As measured, FeOCl (Pmmn) has a bulk modulus of 45 GPa (FeOCl type, 6 K, XRD equation of state). Within r2SCAN+D4, Reuss's bound, as under hydrostatic pressure, FeOCl (iron(III) oxychloride) [Pmmn] is found to have a bulk modulus of 27 GPa.
Experimentally, ReB2 (P63/mmc) has a shear modulus of 276 GPa (polycrystal, 300 K, resonant ultrasound spectroscopy), a Young's modulus of 661 GPa (hexagonal ReB2 type, 295 K, resonant ultrasound spectroscopy), a Poisson's ratio of 0.21 (hexagonal ReB2 type, 295 K, resonant ultrasound spectroscopy), a C11 of 674 GPa (hexagonal ReB2 type, 295 K, resonant ultrasound spectroscopy), a C12 of 192 GPa (hexagonal ReB2 type, 295 K, resonant ultrasound spectroscopy) and a C13 of 185 GPa (295 K, resonant ultrasound spectroscopy). hexagonal rhenium diboride was studied in PBEsol, where its isotropic shear modulus equals 285 GPa, its isotropic Young's modulus equals 675 GPa, its isotropic Poisson's ratio equals 0.184, its elastic constant C11 equals 663 GPa, its elastic constant C12 equals 171 GPa and its elastic constant C13 equals 133 GPa.